DFT results

GeO$_2$ (germanium dioxide) in P6$_3$22, No. 182 by DFT (PBEsol) => theoretical band-gap energy 3.27 eV; vs measured: GeO2 (rutile, P42/mnm): band gap = 4.68 eV (10 K, optical absorption)
BaSr$_2$Hf$_3$O$_9$ in P-3m1, No. 164 by r2SCAN meta-GGA => lowest optical-branch frequency at the BZ center (negative for an imaginary mode) -110.8 1/cm
Mg$_2$Zn$_3$O$_5$ in R3m, No. 160, -2.4% isotropic strain within the (0001) plane by DFT (PBE) => ε$_{zz}$ (z normal to the (0001) plane) 1.711 %
Cu$_2$PbGeS$_4$ in I-4, No. 82, +2.4% isotropic strain within the (001) plane by DFT (PBEsol) (remark: without LO-TO splitting) => top zone-centre optical mode 338 1/cm
In$_6$N$_5$P in P3m1, No. 156 by PET-OMAD-S (machine-learned potential) => ΔE$_f$ 0.03 eV per atom
Hf2GeSiTe2 in P-4m2 by DFT (PBE) (remark: doubtful: it relaxed to a cell whose proportions differ from the given one's by over 8%) => ΔE$_f$ -0.69 eV per atom
KCuSeO$_6$ in P312, No. 149, at 12 GPa by DFT (PBE) => volume per atom 12.1 Å3/atom
Sr$_2$PtSO$_6$ in C2/m, No. 12 by DFT (PBEsol) => m$_e$* 0.79 mₑ